Calculated properties

Task: estimate the vdW-DF3-opt2 result for CsCl-type TmCd in Pm-3m.
Answer: bulk modulus 67 GPa

Task: estimate the SCAN result for D022 TaAl3 in I4/mmm.
Answer: volume 15.5 Å³/atom
As measured, it has a volume of 15.75 Å³/atom (293 K, diffraction).

Task: estimate the SCAN result for zinc-blende gallium phosphide.
Answer: bulk modulus 90 GPa
Measurements on GaP (F-43m) find a bulk modulus of 90 GPa (zincblende, 300 K).

Q: What does LDA give for lithium nitrate in R-3c, #167?
A: The energy of formation is -1.34 eV/atom.
When LiNO3 (R-3c) is measured, the formation enthalpy is -482.33 kJ/mol, or -0.9998 eV/atom (298 K).

Task: estimate the r²SCAN+rVV10 result for calcite-type zinc carbonate.
Answer: isotropic shear modulus 60.7 GPa, isotropic Young's modulus 159 GPa, isotropic Poisson's ratio 0.313, elastic constant C11 278 GPa, elastic constant C12 123 GPa and elastic constant C13 89.1 GPa

Task: estimate the BEEF-vdW result for δ-titanium hydride.
Answer: lattice constant a 4.426 Å
Experimentally, it has a = 4.46 Å (face-centered cubic, hydrogen-rich phase, composition presumed TiH2).

Q: What does r²SCAN+rVV10 with independent particles and HSE06's gap give for α-GeSe in Pnma (on the r2SCAN+rVV10 structure)?
A: The electronic permittivity is 12.4.

Task: estimate the BLYP result for karrooite (magnesium dititanate) in Cmcm, #63.
Answer: volume 11.9 Å³/atom
Experiment gives it a volume of 11.37 Å³/atom (diffraction).

Q: What does rev-vdW-DF2 give for pyrite-type osmium ditelluride?
A: The energy of formation is -0.05 eV/atom.

Q: What does r²SCANh give for α-nickel(II) sulfide in P63/mmc, #194?
A: The lattice constant a is 3.478 Å and the lattice constant c is 5.500 Å.
When it is measured, a = 3.42, c = 5.3 Å (β, B8).

Q: What does HSE06+D3 give for Cs3Nb2AsSe11 in Cc?
A: The energy of formation is -0.85 eV/atom.

Q: What does revPBE give for SiB6 in Pm-3m?
A: The lattice constant a is 4.152 Å.
In experiments on it, a = 4.13 Å (diffraction).

Task: estimate the PBEsol result for Heusler Pd2HfAl in Fm-3m.
Answer: volume 16.0 Å³/atom

Task: estimate the revPBE result for KH in Fm-3m.
Answer: volume 24.7 Å³/atom
Experiment gives it a volume of 23.15 Å³/atom (diffraction).

Q: What does PBEsol give for potassium titanyl arsenate in Pna21, #33?
A: The lattice constant a is 13.142 Å, the lattice constant b is 6.580 Å and the lattice constant c is 10.776 Å.
Measurements on KTiO(AsO4) (Pna21) find a = 13.138, b = 6.582, c = 10.787 Å (diffraction, on the paper's own axes).

Q: What does PBE0 give for Ca2AlNbO6 in P21/c?
A: The theoretical least direct gap is 6.02 eV.

Q: What does PBE give for huntite-type YAB?
A: The lattice constant a is 9.359 Å and the lattice constant c is 7.315 Å.
Measurements on it find a = 9.295 Å.

Q: What does r²SCANh give for lanthanum vanadate in P21/c, #14 (remark: the highest of several in any direction)?
A: The LO phonon at Γ is 963 cm⁻¹.

Q: What does optB88-vdW give for mixed-valence perovskite CsAuCl3?
A: The energy of formation is -1.28 eV/atom.

Q: What does HSE06 give for gadolinium scandate in Pnma, #62?
A: The theoretical band gap is 6.22 eV.

Q: What does r2SCAN give for tiemannite (mercury selenide)?
A: The bulk modulus is 50 GPa.
In the lab, HgSe (F-43m) shows a bulk modulus of 53.8 GPa.

Q: What does HSEsol give for KSb in P21/c, #14?
A: The theoretical least direct gap is 1.23 eV.
As measured, it has a band gap of 0.9 eV.

Task: estimate the r2SCAN result for beta-lithium gallate.
Answer: elastic constant C33 163 GPa, elastic constant C44 53.1 GPa and elastic constant C66 53.9 GPa

Q: What does optB86b-vdW give for spinel cadmium ferrite?
A: The lattice constant a is 8.707 Å.
In the lab, it shows a = 8.69 Å (cF56).